Po3TeCl4 in Cm by r2SCAN+D3(BJ) -> highest Gamma-point phonon wavenumber of the calculated cell 263.4 cm-1, enthalpy of mixing ΔH_mix from the C2/m end members PoCl and TeCl -4.112 meV/atom
4H-ZnS, [11-20] axis strained uniaxially by -1% by DFT (r2SCAN) (remark: without LO-TO splitting) -> maximum zone-center phonon frequency (no LO-TO splitting) 342 cm-1 [experimental value: unstrained ZnS (F-43m): highest zone-centre phonon = 278 cm⁻¹ (at 16 K, by Raman scattering)]
HfTa3CN3 in Pm-3m, keeping the HfZr3CN3 lattice by HSEsol -> DOS near E_F (about ±0.2 eV) 0.365 states/eV per atom
HfAl2 in P6/mmm by BLYP -> atomic volume 18.5 Å³/atom
InGa4N2As3 in R3m, at 3 GPa by hybrid DFT (HSE06) -> atomic volume 18.4 Å³/atom
Zr3MoRu2 in P4/mmm by TM -> DOS near E_F (about ±0.2 eV) 0.696 states/eV per atom
YCo2P2 in I4/mmm by SevenNet-l3i5 (machine-learned potential) -> atomic volume 14.0 Å³/atom
TaW2Ti2 in I4/mmm by DFT (r2SCAN) -> formation energy from the elements 0.02 eV atom⁻¹
CdInPS in R3m by GW (G₀W₀@r2SCAN) -> calculated band gap E_g 1.59 eV
Na2GeN2 in I4/mmm, +0.75% (100) biaxial strain by hybrid DFT (HSE06) -> c lattice constant 12.59 Å, ρ 2.912 g cm⁻³, average nearest-neighbor distance ⟨d_NN⟩ 1.987 Å, shortest Ge nearest-neighbour distance 1.685 Å, distance from germanium to the furthest atom in its first coordination sphere 1.685 Å, strain along the (100) plane normal -0.305 %
LuInGa2N4 in I-4 by DFT (PBEsol) -> c13 134.2 GPa, c33 182.2 GPa, c44 87.86 GPa, Poisson's ratio (Hill) 0.334, longitudinal sound velocity v_l (polycrystalline) 5.576 km s⁻¹, transverse wave speed c_T in a polycrystalline solid 2.782 km s⁻¹
ZrTi2Ni3Si3 in P3m1, +1.5% (0001) biaxial strain by GW (G₀W₀@r2SCAN) -> calculated direct band gap 1.487 eV